Simulation summary

Calculations on ordered Sn0.5Ge0.5O2 (I4_1/a) with CHGNet 0.3.0 (machine-learned potential) yield a cell volume per atom of 10.8 Å3/atom. When bulk YNbO4 (C2/c) is measured, the band gap is 4.1 eV (powder, absorption edge and luminescence excitation). Calculations on the (001) face of YNbO4 (P2/c) (10.5 Å thick layer) with RPBE yield a computed Eg (direct) of 3.573 eV. With PBE+D3(BJ), we obtain for the (11-20) face of ordered AlP0.5As0.5 (R3m) (6.0 Å thick layer) an ionization energy of 5.44 eV. As measured, FePt3 (disordered, Fm-3m) has a saturation moment per atom of 1 μB (disordered by plastic deformation, 24.9 at.% Fe). Calculations on FePt3 (Pmmm) with LDA yield a net magnetization of 0.89 Bohr magnetons per atom.